Simulation summary

crystal; symmetry; case; functional; remark; result; experiment
NaS (sodium disulfide); Cmcm; Ca at the Na position (site 2 of 2), biaxial ε∥ = +1.5% on (11-20), 25% Ca; TPSS; -; "theoretical largest gap near EF 0.596 eV; theoretical HOMO-LUMO energy gap ΔEHL 0.000 eV"; -
SnHfO3; R-3; 2D sheet, number of layers: 1; r²SCAN+rVV10; -; electron affinity 1.91 eV; -
D022 VAl3; I4/mmm; -; DFT-PBEsol; doubtful; average DOS within approximately ±0.2 eV of the Fermi level 0.214 states/eV per atom; -
WMoSe3S; P3m1; -; PBE+D3(BJ); -; theoretical bandgap 0.71 eV; -
TaWN2; Pmc21; -; PET-MAD-S 1.6 (machine-learned potential); -; ΔEf -0.75 eV/atom; -
GeC3O8; C2; N at the O position (site 4 of 4), with 12.5% nitrogen; mBJ; -; "net spin magnetization integrated over the cell 1 μB; maximum spin magnetic moment on a single atom 0.671 μB"; -
Au2AgSn; P-6m2; (11-20) surface, 8.4 Å film; rev-vdW-DF2; -; vacuum work function 4.34 eV; -
MgCd3O4; P-43m; -; MACE-MPA-0 (machine-learned potential); -; ΔEf -1.54 eV/atom; -
beta-NaFeO2-type magnesium silicon nitride; -; neutral missing Si atom, supercell of 32 atoms; DFT-PBE; doubtful: the moment doesn't fit the electron count, so bands are partly filled on this k-mesh; "net spin magnetization integrated over the cell 2.989 μB; maximum spin magnetic moment on a single atom 0.768 μB"; -
ordered Ga0.2Al0.8As; Imm2; (100) face, 6.1 Å thick; DFT-PBE; -; surface energy σ 0.73 J/m²; -
zirconium carbosulfide MAX phase; -; neutral C-on-S antisite defect, supercell of 32 atoms; DFT-PBEsol; -; average DOS within approximately ±0.4 eV of the Fermi level 0.234 states/eV per atom; -
Cd6S5Se; Cm; -; RPBE+D3; doubtful: it includes the strain energy of another functional's geometry; ΔEf -0.67 eV/atom; -
RuSeTe; Pmn21; (100) face, 9.9 Å thick; RPBE; doubtful: it includes the strain energy of another functional's geometry; surface energy σ 0.96 J/m²; -
LaCo2B2; I4/mmm; (100) face, 7.1 Å thick; DFT-r2SCAN; doubtful: it includes the strain energy of another functional's geometry; surface energy σ 2.42 J/m²; -
ordered AlP0.75As0.25; R3m; -; MACE-MPA-0 (machine-learned potential); -; ΔEf -0.59 eV/atom; -
TaRuCoAl; P4mm; -; MACE-MPA-0 (machine-learned potential); -; ΔEf -0.52 eV/atom; -
HgGeSe2; Pmn21; (100) face, 3.9 Å thick; DFT-PBEsol; -; "⟨dNN⟩ 2.484 Å; slab thickness d between the centres of the outermost atoms 3.178 Å; minimum interatomic distance 2.382 Å"; -
Si2As2O; Cmc21; (010) surface, 12.6 Å film; DFT-PBEsol; -; electron affinity 4.53 eV; -
LiF; Fm-3m; O substituting for F, 1 in 27; SevenNet-0 (machine-learned potential); -; substitutional energy 3.64 eV; -
hcp Zn; P63/mmc; -; DFT-PBE; -; average volume per atom 15.0 Å³ per atom; volume = 15.21 Å³/atom (diffraction)
α-beryllium chloride; Ibam; Br at the Cl position, sublattice concentration 1/20; DFT (LDA); doubtful: it includes the strain energy of another functional's geometry; substitutional energy 0.48 eV; -
r-BN; R3m; sheet, 4 layers; rev-vdW-DF2; -; "⟨dNN⟩ 1.450 Å; z_max − z_min of the atomic positions 9.860 Å; average interlayer spacing 3.286 Å"; -
Ge7Si5; P3m1; As at the Si position (site 2 of 5), sublattice concentration 1/15; DFT-PBE; -; substitutional energy 0.49 eV; -
LiGaSSe; Pmn21; As at the Se position, with 12.5% arsenic; DFT-PBEsol; -; "theoretical largest gap near EF 0.252 eV; theoretical HOMO-LUMO energy gap ΔEHL 0.252 eV"; -